Computed values

## Ga2BP3 (P3m1), (11-20) surface, 7.3 Å film
r2SCAN+D3(BJ)-ATM results
calculated Eg (direct): 1.290 eV

## Pb3S5Sn2 (No. 12)
HSE results
calculated Eg (direct): 0.291 eV

## 3R-S2W, 2D slab, 2L
HSEsol results
calculated Eg (direct): 2.249 eV
observed: bulk S2W (3R, R3m): smallest direct gap 2.06 eV (77 K, A exciton transition energy, exciton binding not added)

## As5Ga6Sb (No. 157), (10-10) surface, 12.1 Å thick
r²SCAN results
calculated Eg (direct): 1.389 eV

## Cs2HgK2Sb2 (No. 166)
HISS results
calculated Eg (direct): 1.583 eV
directionally averaged hole effective mass (harmonic mean): 1.198 m_e

## La2O5Te2Zr2 (No. 139), (101) surface, 8.1 Å thick
HSE results
calculated Eg (direct): 1.788 eV

## MgS2SeZn2 (No. 44), (100) surface, 11.7 Å thick
SOGGA results
calculated Eg (direct): 2.325 eV

## MoS2Se2W (No. 10), 2D slab, 3L
HISS+SOC results
calculated Eg (direct): 1.912 eV
observed: MoS2Se2W (alloy, P63/mmc): optical gap 1.74 eV (nanostructure, UV-Vis absorbance)

## PbCO2Cl (C2/m), (110) surface, 12.4 Å film
HSE results
calculated Eg (direct): 4.684 eV

## F6Pb2Sr (No. 71), (001) surface, 6.2 Å thick
sX-LDA results
calculated Eg (direct): 6.104 eV

## Be2SeTe (No. 122), (110) surface, 7.6 Å thick
HSE03 results
calculated Eg (direct): 3.203 eV

## ClCsHORb (No. 8)
HSEsol results
calculated Eg (direct): 4.691 eV

## brookite (O2Ti)
BLYP results
calculated Eg (direct): 2.274 eV
observed: band gap 3.2 eV (brookite)

## ClHOTh (No. 166), 2D slab, 3L
HISS results
calculated Eg (direct): 6.260 eV
directionally averaged hole effective mass (harmonic mean): 3.061 m_e

## Br5In2K3 (No. 139)
HSE results
calculated Eg (direct): 2.529 eV

## BiO8SbY2 (No. 65)
r2SCAN+rVV10 results
calculated Eg (direct): 0.938 eV

## K3O4V (No. 121), (100) surface, 8.3 Å thick
r2SCAN+rVV10 results
calculated Eg (direct): 3.240 eV

## BaF6Si (No. 225), (110) surface, 15.1 Å thick
HSE12+SOC results
calculated Eg (direct): 7.539 eV

## Bi2S3Sb4Te6 (No. 8), 2D slab, 1-layer
HISS results
calculated Eg (direct): 1.309 eV
directionally averaged hole effective mass (harmonic mean): 0.247 m_e

## Li2ZrF6 (P-31m), (11-20) surface, 7.5 Å film
GGA-PBEsol results
calculated Eg (direct): 4.211 eV

## AlGa2InO6 (No. 15)
sX-LDA results
calculated Eg (direct): 3.738 eV

## Mg2Te5Zn3 (No. 119), (100) surface, 6.6 Å thick
HSE12 results
calculated Eg (direct): 2.858 eV

## Ge3N4O3Y2, slab cut parallel to the (100) plane, film thickness ~8 Å, plane indexed on the ordered lattice, As replacing the outermost N atoms
r²SCAN results
calculated Eg (direct): 0.647 eV

## Hg4MgSe5 (No. 119), (100) surface, 6.5 Å thick
N12-SX results
calculated Eg (direct): 1.356 eV

## Pb2S3SeSn2 (No. 99), (110) surface, 5.9 Å thick
HISS+SOC results
calculated Eg (direct): 2.019 eV

## SSe3Sn2 (No. 31), 2D slab, 2L
r2SCAN+rVV10 results
calculated Eg (direct): 1.159 eV

## Cd3ZnSe3Te (Cm), (010) surface, 8.6 Å film
r²SCAN results
calculated Eg (direct): 2.014 eV

## GaSbTe3 (No. 11), 2D slab, 2L
HSE06+D3 results
calculated Eg (direct): 0.893 eV

## SnGeS2Se2 (P21/m), sheet, 3 layers
HSE results
calculated Eg (direct): 1.119 eV
directionally averaged hole effective mass (harmonic mean): 0.444 m_e

## BiGaO3 (P21/c)
HISS+SOC results
calculated Eg (direct): 4.609 eV
directionally averaged hole effective mass (harmonic mean): 2.502 m_e

## PtSSn (No. 29), (100) surface, 6.1 Å thick
HSE12 results
calculated Eg (direct): 2.054 eV

## PbS (No. 194), (11-20) surface, 8.1 Å thick
HLE17 results
calculated Eg (direct): 1.748 eV
observed: bulk PbS (rocksalt, Fm-3m): smallest direct gap 0.41 eV (300 K, direct)